trigonal Cs3SbAsCl9 in P3m1, no. 156; PBE+D3(BJ); volume 31.7 Å³ per atom
PbGa4Te7 in P-3m1, -4.5% biaxial strain in the (0001) plane; PBE+D3(BJ); volume 26.3 Å³ per atom
tetragonal Ba2NbSnO6 in P4/mmm, no. 123, P = 10 GPa; PBEsol; volume 13.4 Å³ per atom
orthorhombic ordered In0.5Ga0.5As0.5P0.5 in Pmm2, no. 25; PET-OMAD-S (machine-learned potential); volume 24.0 Å³ per atom
WMo3Ir2Pt2 in Pmm2; PBEsol; volume 14.7 Å³ per atom
monoclinic ordered Ge0.5Si2.5N4 in Pm, no. 6, +1.6% isotropic strain within the (001) plane; PET-OMat-S (machine-learned potential); volume 11.2 Å³ per atom
cubic TaSTe in F-43m, no. 216; MACE-MPA-0 (machine-learned potential); volume 25.2 Å³ per atom
trigonal BeMgO2 in P3m1, no. 156; PBE; volume 9.6 Å³ per atom
CoSn2 in I4/mcm, +3% biaxial strain in the (001) plane; r2SCAN; volume 18.8 Å³ per atom [observed: unstrained CoSn2 (I4/mcm): volume 18.42 Å³/atom (diffraction)]
tetragonal InAuSe in P4/mmm, no. 123; SevenNet-l3i5 (machine-learned potential); volume 30.2 Å³ per atom
B4 MgO; PBEsol; volume 11.9 Å³ per atom [observed: MgO (Fm-3m): volume 9.28 Å³/atom (77 K, diffraction)]
C40 NbSi2 in P6_222, no. 180; PBE; volume 14.7 Å³ per atom [observed: volume 14.60 Å³/atom (diffraction)]